Simulation summary

rock-salt AgBr (Fm-3m), +1% biaxial strain in the (111) plane; PW91; E(ε) − E(0): 0.518 meV/atom; avg. in-plane stress (+ = tension): 0.362 GPa
tetragonal ZrSi3O8 (P-4m2), at a pressure of 6 GPa; PBEsol; mean atomic volume: 19.1 A^3/atom
Ga7P4As3 (R3), +1% biaxial strain in the (0001) plane, other dimensions held; PBEsol; E(ε) − E(0): 2.578 meV/atom; avg. in-plane stress (+ = tension): 1.893 GPa
ScInN2 (R-3m); PET-MAD-S 1.6 (machine-learned potential); heat of formation: -1.08 eV/atom
orthorhombic Fe3Co4Ni5 (Pmmm); LDA; calculated bandgap: 0.00 eV
monoclinic MgSnCd2Se4 (C2/m), at a pressure of 12 GPa; SevenNet-l3i5 (machine-learned potential); mean atomic volume: 20.5 A^3/atom
rhombohedral ordered In0.2Ga0.8Sb (R3m); MACE-MPA-0 (machine-learned potential); heat of formation: -0.14 eV/atom
orthorhombic Ge7C (Amm2); MACE-MPA-0 (machine-learned potential); mean atomic volume: 20.2 A^3/atom
L12 Pt3Sn, at a pressure of 5 GPa; r2SCAN; mean atomic volume: 16.0 A^3/atom; vs expt.: Pt3Sn (Pm-3m) at ambient pressure: volume 16.00 Å³/atom (diffraction)
hexagonal Zr2Fe3Ge (P63/mmc); PBE; a-axis length: 5.014 angstrom; length of lattice vector c: 8.174 angstrom; vs expt.: a = 5.02, c = 8.169 Å (MgZn2 type)
trigonal Pb3S2Se (P-3m1); r2SCAN; bulk modulus B: 58 GPa
hexagonal NbSnS2Se2 (P-6m2); LDA; N(E) within ~0.2 eV of E_F: 0.491 states/eV per atom
Zn5S4Se (R3m); LDA; calculated minimum direct band gap: 1.784 eV
trigonal VSnS2Se2 (P3m1), +0.75% isotropic strain within the (0001) plane; LDA; calculated bandgap: 0.00 eV
orthorhombic ordered Sn0.5Ge0.5O2 (Cmmm); PBE; polycrystalline shear modulus in the Voigt-Reuss-Hill approximation: 98.64 GPa; VRH-averaged elastic modulus E: 251.9 GPa; ν (Hill average): 0.277; polycrystalline longitudinal sound velocity: 7.104 km/s; isotropic aggregate V_S: 3.946 km/s
tetragonal La6AlSb (P4/mmm); r2SCAN; N(E) within ~0.2 eV of E_F: 1.348 states/eV per atom
tetragonal GaBSb2 (P-4m2); PBEsol; elastic constant C44: 54.97 GPa; ν (Hill average): 0.243; calculated Vickers hardness (empirical relation): 6.740 GPa; polycrystalline longitudinal sound velocity: 4.726 km/s; isotropic aggregate V_S: 2.754 km/s; elastic Debye temperature θ_D: 320.5 K
orthorhombic ordered W0.25Mo0.75S2 (Pmm2), +1.6% isotropic strain within the (001) plane; PET-OMat-S+D3(BJ) (machine-learned potential); mean atomic volume: 18.0 A^3/atom
cubic AlRe3 (Fm-3m); PBEsol; bulk modulus B: 321 GPa
Si2GeSn (Cm), +1.8% shear strain between [010] and [100]; PBEsol; calculated bandgap: 0.00 eV
CoC2N2S2, sheet; LDA; net spin moment: 0.14 Bohr magnetons per atom
RuCuAl4 (P4/mmm); SCAN; N(E) within ~0.2 eV of E_F: 0.326 states/eV per atom
hexagonal CaCdGeP2 (P63mc), +1% uniaxial deformation along [11-20]; PBEsol; mean atomic volume: 22.7 A^3/atom
tetragonal SrAl2ZrO6 (I-42m); PBE (remark: doubtful: it includes the strain energy of another functional's geometry); heat of formation: -3.00 eV/atom
monoclinic GeSiN2O (P21); LDA; calculated minimum direct band gap: 3.983 eV
monoclinic manganese dibromide (MnBr2) (C2/m), (001) biaxial strain, ε_∥ = +1.6%, ε_⊥ = 0; LDA+U; largest single-site spin moment (m_max): 4.568 μ_B; vs expt.: unstrained MnBr2 (trigonal, P-3m1): ordered moment 5 μB (for Mn, 1.35 K)
monoclinic Hf4ZrW3C8 (Cm), +2.4% isotropic strain within the (001) plane; PBEsol; a-axis length: 21.33 angstrom; lattice parameter b: 3.262 angstrom; length of lattice vector c: 5.464 angstrom; ρ: 12.76 g/cc; average nearest-neighbor distance: 2.230 angstrom; shortest bond length from W to its first coordination sphere: 2.152 angstrom
monoclinic ordered WSe1.5S0.5 (Cm), +0.8% isotropic strain within the (001) plane; rev-vdW-DF2; E(ε) − E(0): 1.612 meV/atom; avg. in-plane stress (+ = tension): 1.826 GPa
monoclinic BiSbTe3 (Cc); PBE0; calculated bandgap: 1.20 eV
tetragonal ordered W0.75Mo0.25O3 (P4/mmm); PET-OMat-S (machine-learned potential); lowest optical phonon frequency at Γ (imaginary shown as negative): -308.5 cm⁻¹
CsPbI2Br perovskite (P4/mmm); GW (G₀W₀@LDA); calculated bandgap: 2.27 eV
rhombohedral ordered InP0.6As0.4 (R3m); r²SCAN0+D4; calculated bandgap: 1.49 eV; vs expt.: InP0.6As0.4 (alloy, F-43m): band gap 0.93 eV (film, 4 K, photoluminescence)